Formula	System	Method	Theoretical band-gap energy [eV]	observed
rutile SnO₂	(001)-plane biaxial strain: +1.6%	r2SCAN meta-GGA	1.61	unstrained SnO2 (rutile, P42/mnm): band gap 3.8 eV (powder, UV-vis-NIR diffuse reflectance)